zinc monosulfide (ZnS), (110) film, approx. thickness 10 Å, Se instead of the outermost S by DFT-PBEsol -> electron affinity χ 3.6 eV
Ca2SeTe (space group R3m), (11-20) surface, 9.5 Å film by DFT-r2SCAN -> electron affinity χ 2.5 eV
2H-gallium monoarsenide (10-10) surface, 3.5 Å thin film by HSE06@PBE -> electron affinity χ 3.2 eV [experimental value: GaAs (cubic, F-43m): electron affinity = 4.07 eV]
karrooite (magnesium dititanate) (space group Cmcm), (001)-oriented surface, 15.2 Å thin film by DFT-r2SCAN -> electron affinity χ 3.9 eV
Zr8N8Cl6IBr, sheet by DFT-PBE (remark: doubtful) -> electron affinity χ 4.7 eV
rock-salt PbTe (space group Fm-3m), (001) surface, 9.7 Å film by SCAN -> electron affinity χ 3.7 eV [experimental value: PbTe (cubic, Fm-3m): electron affinity = 4.6 eV (298 K)]
SnO (space group Pmn21), sheet, 3 layers by HSEsol -> electron affinity χ 3.1 eV [experimental value: SnO (P4/nmm): electron affinity = 3.8 eV (printed film about 4 nm thick, UPS)]
W2S3Se (space group Cm), sheet, thickness of 3 layers by DFT-r2SCAN (remark: doubtful) -> electron affinity χ 3.6 eV
In2SeS, neutral S-on-Se antisite defect (SSe) in a sheet, 36-atom supercell by PBE+D3 (remark: doubtful) -> electron affinity χ 4.5 eV
t-hafnium(IV) oxide (100) surface, 10.8 Å thin film by rev-vdW-DF2 -> electron affinity χ 2.4 eV [experimental value: HfO2 (phase not stated): electron affinity = 2.7 eV]
InGa4As5 (100) surface (space group Imm2), 8.3 Å thin film by HSEsol -> electron affinity χ 3.8 eV
BiPTa2O4S4 (space group Cm), sheet, 1 layer by rev-vdW-DF2 (remark: doubtful) -> electron affinity χ 4.2 eV
InSbSeTe2 (space group R3m), sheet, thickness of 3 layers by DFT-HSE06 (remark: doubtful) -> electron affinity χ 4.8 eV
theta-Al2O3 (space group C2/m), (100) surface, 17.4 Å film by HSE06@PBE -> electron affinity χ 2.2 eV [experimental value: Al2O3 (phase not stated): electron affinity = 1 eV]
PdPtTe4O10 (space group P-1), sheet, 1-layer-thick film by rVV10 -> electron affinity χ 4.1 eV
thortveitite-type scandium pyrosilicate (110) surface, 5.1 Å thin film by DFT-PBEsol -> electron affinity χ 3.3 eV
W2SSe3 (space group C2/m), sheet, 1-layer-thick film by PBE+D3(BJ) (remark: doubtful) -> electron affinity χ 3.4 eV
InAlP2 (space group Pmc21), (110) surface, 10.4 Å film by DFT-PBEsol -> electron affinity χ 4.0 eV
AsSbSeTe2 (space group R3m), sheet, thickness of 3 layers by HSE06@PBE (remark: doubtful) -> electron affinity χ 4.2 eV
w-boron nitride (11-20) surface (space group P63mc), 12.8 Å thin film by DFT-PBEsol -> electron affinity χ 2.8 eV [experimental value: BN (cubic, F-43m): electron affinity = -0.3 eV]
rucklidgeite (PbBi2Te4) (space group R-3m), sheet, 2 layers by r2SCAN+rVV10 -> electron affinity χ 4.4 eV
SiC (space group P-6m2), sheet, 2 layers by DFT-HSE06 (remark: doubtful) -> electron affinity χ 2.9 eV [experimental value: SiC (4H, P63mc): electron affinity = 3.17 eV]
tungsten(IV) sulfide (WS2) (space group P63/mmc), sheet, 1-layer-thick film by DFT-PBEsol -> electron affinity χ 3.8 eV [experimental value: WS2 (R3m): electron affinity = 3.62 eV (film, 1 layer, inverse photoemission with UPS)]
rhombohedral dibismuth triselenide, sheet, thickness of 3 layers by DFT (LDA) -> electron affinity χ 5.4 eV